compound, symmetry, functional, remark, result, observed
orthorhombic ZnC4N6, Pnma, r2SCAN+rVV10, has imaginary modes, ω_max 2369 cm⁻¹; highest LO phonon frequency at Γ 2369 cm⁻¹, -
Al10Ge2O19, Cmc21, DFT-r2SCAN, -, ω_max 1045 cm⁻¹; highest LO phonon frequency at Γ 1045 cm⁻¹; phonon band centre 484 cm⁻¹; Debye temperature ΘD based on the mean phonon frequency ⟨ω⟩ 928 K; largest phonon DOS gap 46 cm⁻¹; ZPE 90.0 meV per atom, -
tetragonal CsAgBr2, P4/nmm, r2SCAN+rVV10, -, ω_max 171 cm⁻¹; highest LO phonon frequency at Γ 171 cm⁻¹; phonon band centre 73 cm⁻¹; Debye temperature ΘD based on the mean phonon frequency ⟨ω⟩ 141 K; largest phonon DOS gap 0 cm⁻¹; ZPE 13.7 meV per atom, -
triclinic CuSb6O8(SO4)2, P-1, r2SCAN+rVV10, -, ω_max 1208 cm⁻¹; highest LO phonon frequency at Γ 1201 cm⁻¹; phonon band centre 390 cm⁻¹; Debye temperature ΘD based on the mean phonon frequency ⟨ω⟩ 748 K; largest phonon DOS gap 214 cm⁻¹; ZPE 72.5 meV per atom, -
rhombohedral CaMn3Cl8, R-3m, r2SCAN+U+rVV10, -, ω_max 312 cm⁻¹; highest LO phonon frequency at Γ 312 cm⁻¹; phonon band centre 167 cm⁻¹; Debye temperature ΘD based on the mean phonon frequency ⟨ω⟩ 321 K; largest phonon DOS gap 0 cm⁻¹; ZPE 31.1 meV per atom, -
rhombohedral BiAlO3, R-3, r2SCAN+rVV10, -, ω_max 780 cm⁻¹; highest LO phonon frequency at Γ 780 cm⁻¹; phonon band centre 393 cm⁻¹; Debye temperature ΘD based on the mean phonon frequency ⟨ω⟩ 753 K; largest phonon DOS gap 0 cm⁻¹; ZPE 73.0 meV per atom, -
hexagonal Sr3Co(CN)3, P63/m, DFT-r2SCAN, -, "ω_max 1781 cm⁻¹; phonon band centre 433 cm⁻¹; Debye temperature ΘD based on the mean phonon frequency ⟨ω⟩ 830 K; largest phonon DOS gap 1028 cm⁻¹; ZPE 80.4 meV per atom; constant-volume specific heat (Cv, 298 K) 0.460 kJ/(kg K)", -
orthorhombic RbPbPS4, P212121, r2SCAN+rVV10, -, ω_max 588 cm⁻¹; highest LO phonon frequency at Γ 587 cm⁻¹; phonon band centre 204 cm⁻¹; Debye temperature ΘD based on the mean phonon frequency ⟨ω⟩ 391 K; largest phonon DOS gap 132 cm⁻¹; ZPE 37.9 meV per atom, -
monoclinic Y2CuP2O, C2/m, DFT-r2SCAN, "may be too low, without LO-TO splitting", ω_max 512 cm⁻¹, -
MnFeF5·2H2O, Imma, r2SCAN+U, -, ω_max 3684 cm⁻¹; highest LO phonon frequency at Γ 3684 cm⁻¹; phonon band centre 715 cm⁻¹; Debye temperature ΘD based on the mean phonon frequency ⟨ω⟩ 1372 K; largest phonon DOS gap 1890 cm⁻¹; ZPE 133.0 meV per atom, -
monoclinic CuSnO(AsO4), C2/c, DFT-r2SCAN, "has imaginary modes; may be too low, without LO-TO splitting", ω_max 878 cm⁻¹, -
CsLiSeO4, P31c, DFT-r2SCAN, -, "ω_max 924 cm⁻¹; phonon band centre 353 cm⁻¹; Debye temperature ΘD based on the mean phonon frequency ⟨ω⟩ 677 K; largest phonon DOS gap 368 cm⁻¹; ZPE 65.6 meV per atom; constant-volume specific heat (Cv, 298 K) 0.469 kJ/(kg K)", -
orthorhombic Li2CdSiS4, Pmn21, DFT-r2SCAN, -, ω_max 565 cm⁻¹; highest LO phonon frequency at Γ 565 cm⁻¹; phonon band centre 269 cm⁻¹; Debye temperature ΘD based on the mean phonon frequency ⟨ω⟩ 516 K; largest phonon DOS gap 64 cm⁻¹; ZPE 50.0 meV per atom, -
monoclinic CuAuF6, P21/c, DFT-r2SCAN, -, ω_max 587 cm⁻¹; highest LO phonon frequency at Γ 587 cm⁻¹; phonon band centre 258 cm⁻¹; Debye temperature ΘD based on the mean phonon frequency ⟨ω⟩ 495 K; largest phonon DOS gap 0 cm⁻¹; ZPE 48.0 meV per atom, -
NiAs-type ScTe, -, r2SCAN+rVV10, -, "ω_max 223 cm⁻¹; phonon band centre 146 cm⁻¹; Debye temperature ΘD based on the mean phonon frequency ⟨ω⟩ 280 K; largest phonon DOS gap 8 cm⁻¹; ZPE 27.1 meV per atom; constant-volume specific heat (Cv, 298 K) 0.276 kJ/(kg K)", -
orthorhombic CsH2AsO4, -, DFT-r2SCAN, -, "ω_max 2689 cm⁻¹; phonon band centre 650 cm⁻¹; Debye temperature ΘD based on the mean phonon frequency ⟨ω⟩ 1248 K; largest phonon DOS gap 1236 cm⁻¹; ZPE 121.0 meV per atom; constant-volume specific heat (Cv, 298 K) 0.443 kJ/(kg K)", -
monoclinic CrPSeS3, C2/m, r2SCAN+rVV10, -, ω_max 600 cm⁻¹; highest LO phonon frequency at Γ 600 cm⁻¹; phonon band centre 259 cm⁻¹; Debye temperature ΘD based on the mean phonon frequency ⟨ω⟩ 497 K; largest phonon DOS gap 102 cm⁻¹; ZPE 48.2 meV per atom, -
KNaSe, Pnma, r2SCAN+rVV10, -, ω_max 218 cm⁻¹; highest LO phonon frequency at Γ 218 cm⁻¹; phonon band centre 127 cm⁻¹; Debye temperature ΘD based on the mean phonon frequency ⟨ω⟩ 243 K; largest phonon DOS gap 9 cm⁻¹; ZPE 23.6 meV per atom, -
orthorhombic Ba(OH)I, Pnma, r2SCAN+rVV10, -, ω_max 3762 cm⁻¹; highest LO phonon frequency at Γ 3762 cm⁻¹; phonon band centre 498 cm⁻¹; Debye temperature ΘD based on the mean phonon frequency ⟨ω⟩ 956 K; largest phonon DOS gap 3204 cm⁻¹; ZPE 92.6 meV per atom, -
tetragonal BaNi2As2, I4/mmm, DFT-r2SCAN, -, "ω_max 244 cm⁻¹; phonon band centre 142 cm⁻¹; Debye temperature ΘD based on the mean phonon frequency ⟨ω⟩ 272 K; largest phonon DOS gap 0 cm⁻¹; ZPE 26.4 meV per atom; constant-volume specific heat (Cv, 298 K) 0.294 kJ/(kg K)", BaNi2As2 (C2/m): Debye temperature = 211 K
rhombohedral Li8SnO6, R-3, DFT-r2SCAN, -, ω_max 766 cm⁻¹; highest LO phonon frequency at Γ 766 cm⁻¹; phonon band centre 413 cm⁻¹; Debye temperature ΘD based on the mean phonon frequency ⟨ω⟩ 793 K; largest phonon DOS gap 20 cm⁻¹; ZPE 76.9 meV per atom, -
hexagonal Ag3F4, P63/m, DFT-r2SCAN, "may be too low, without LO-TO splitting", ω_max 345 cm⁻¹, -
scheelite-type LiBiF4, -, DFT-r2SCAN, -, ω_max 551 cm⁻¹; highest LO phonon frequency at Γ 551 cm⁻¹; phonon band centre 245 cm⁻¹; Debye temperature ΘD based on the mean phonon frequency ⟨ω⟩ 470 K; largest phonon DOS gap 0 cm⁻¹; ZPE 45.5 meV per atom, -
YBiTe3, P21/m, r2SCAN+rVV10, -, ω_max 198 cm⁻¹; highest LO phonon frequency at Γ 198 cm⁻¹; phonon band centre 96 cm⁻¹; Debye temperature ΘD based on the mean phonon frequency ⟨ω⟩ 184 K; largest phonon DOS gap 0 cm⁻¹; ZPE 17.9 meV per atom, -
orthorhombic HfGeTe4, Cmc21, r2SCAN+rVV10, -, ω_max 230 cm⁻¹; highest LO phonon frequency at Γ 230 cm⁻¹; phonon band centre 117 cm⁻¹; Debye temperature ΘD based on the mean phonon frequency ⟨ω⟩ 225 K; largest phonon DOS gap 23 cm⁻¹; ZPE 21.9 meV per atom, -
Li4Al3Ge3O12Br, P-43n, DFT-r2SCAN, -, "ω_max 916 cm⁻¹; phonon band centre 426 cm⁻¹; Debye temperature ΘD based on the mean phonon frequency ⟨ω⟩ 817 K; largest phonon DOS gap 62 cm⁻¹; ZPE 79.2 meV per atom; constant-volume specific heat (Cv, 298 K) 0.670 kJ/(kg K)", -
orthorhombic Ti3RuO8, Immm, DFT-r2SCAN, "has imaginary modes; may be too low, without LO-TO splitting", ω_max 808 cm⁻¹, -
monoclinic CdSbP, C2, r2SCAN+rVV10, -, "ω_max 422 cm⁻¹; phonon band centre 160 cm⁻¹; Debye temperature ΘD based on the mean phonon frequency ⟨ω⟩ 308 K; largest phonon DOS gap 91 cm⁻¹; ZPE 29.8 meV per atom; constant-volume specific heat (Cv, 298 K) 0.264 kJ/(kg K)", -
Aurivillius-phase SrBi2Ta2O9, Cmc21, DFT-r2SCAN, -, "ω_max 922 cm⁻¹; phonon band centre 312 cm⁻¹; Debye temperature ΘD based on the mean phonon frequency ⟨ω⟩ 599 K; largest phonon DOS gap 0 cm⁻¹; ZPE 58.1 meV per atom; constant-volume specific heat (Cv, 298 K) 0.278 kJ/(kg K)", -
Co13Pt3, P-6m2, DFT-r2SCAN, -, "ω_max 273 cm⁻¹; phonon band centre 175 cm⁻¹; Debye temperature ΘD based on the mean phonon frequency ⟨ω⟩ 335 K; largest phonon DOS gap 0 cm⁻¹; ZPE 32.5 meV per atom; constant-volume specific heat (Cv, 298 K) 0.277 kJ/(kg K)", -
rhombohedral InNbO3, R-3, r2SCAN+rVV10, -, ω_max 768 cm⁻¹; highest LO phonon frequency at Γ 768 cm⁻¹; phonon band centre 314 cm⁻¹; Debye temperature ΘD based on the mean phonon frequency ⟨ω⟩ 602 K; largest phonon DOS gap 13 cm⁻¹; ZPE 58.3 meV per atom, -
monoclinic GaAl(PO4)2, C2, DFT-r2SCAN, -, ω_max 1237 cm⁻¹; highest LO phonon frequency at Γ 1237 cm⁻¹; phonon band centre 527 cm⁻¹; Debye temperature ΘD based on the mean phonon frequency ⟨ω⟩ 1012 K; largest phonon DOS gap 288 cm⁻¹; ZPE 98.1 meV per atom, -